crystal & space group & theory & volume per atom [A^3/atom] & experimental value \\
\hline
tetragonal intermetallic Y2Ir2In & No. 127 & DFT-r2SCAN & 21.5 & - \\
hexagonal lutetium platinum aluminum germanide Lu3PtAl3Ge2 & No. 189 & DFT-r2SCAN & 18.7 & - \\
BaRhIn2 & Cmcm & DFT-r2SCAN & 26.2 & - \\
InAl2N3 & Cmc21 & HSEsol & 11.6 & - \\
orthorhombic ordered Hf0.25Ti0.75N & No. 65 & DFT-PBEsol & 9.9 & - \\
orthorhombic TaI2Cl2 & No. 71 & HSE06+D3 & 28.8 & - \\
stannite CZGSe & No. 121 & DFT-r2SCAN & 21.8 & volume 21.73 Å³/atom (diffraction) \\
hexagonal neodymium antimonide Nd5Sb3 & No. 193 & r2SCAN+rVV10 & 30.3 & - \\
tetragonal lanthanum indium germanide La3In4Ge & No. 140 & r2SCAN+rVV10 & 28.2 & - \\
monoclinic ordered Hf1.5Zr0.5N & No. 12 & DFT-r2SCAN & 15.7 & - \\
rhombohedral intermetallic Ta5W2 & No. 166 & DFT-r2SCAN & 17.3 & - \\
tetragonal strontium iron aluminum oxide Sr2FeAlO6 & No. 123 & DFT-r2SCAN & 10.9 & - \\
monoclinic lead zirconium oxide PbZrO4 & No. 4 & DFT-r2SCAN & 12.7 & - \\
monoclinic intermetallic Y3AuAl3 & No. 12 & DFT-r2SCAN & 23.4 & - \\
monoclinic lithium indium sulfide Li5InS4 & No. 11 & r2SCAN+rVV10 & 17.5 & - \\
Sc5In & Cmcm & DFT-PBEsol & 22.8 & - \\
monoclinic Gd2O3 & C2/m & DFT-r2SCAN & 14.5 & Gd2O3 (Ia-3): volume 15.70 Å³/atom (diffraction) \\
monoclinic MgCu2SiTe3S & No. 8 & DFT-r2SCAN & 25.2 & - \\
tetragonal lanthanum molybdenum oxide LaMoO4 & No. 88 & DFT-r2SCAN & 14.2 & - \\
monoclinic Mg2TeO5 & No. 15 & DFT-r2SCAN & 11.1 & - \\
monoclinic HgCu2GeSe2S2 & No. 5 & DFT-r2SCAN & 21.5 & - \\
ScAl7N8 & Cm & DFT-HSE06 & 10.8 & - \\
alpha-strontium metagermanate & - & r2SCANh & 15.9 & volume 15.91 Å³/atom (293 K, diffraction) \\
cubic ordered Ga0.25Al0.75Sb & No. 215 & r2SCAN+rVV10 & 29.0 & - \\
rhombohedral As3Se2 & No. 166 & vdW-DF-cx & 20.8 & - \\
hexagonal lutetium tantalum nitride LuTaN2 & No. 194 & DFT-r2SCAN & 11.6 & - \\
monoclinic SiSeS & No. 14 & r2SCAN+rVV10 & 25.0 & - \\
tetragonal intermetallic MnFeAl4 & No. 123 & r2SCAN+rVV10 & 13.2 & - \\
cubic ordered ScMg0.5Hg0.5 & No. 225 & r2SCAN+rVV10 & 21.6 & - \\
tetragonal intermetallic Mn2Fe5Al & No. 123 & DFT-r2SCAN & 12.2 & - \\
trigonal bismuth aluminum sulfide Bi4Al2S9 & No. 165 & HSE06+D3 & 22.8 & - \\
LiV3O8 & P21/m & DFT-r2SCAN & 11.2 & volume 11.48 Å³/atom (diffraction) \\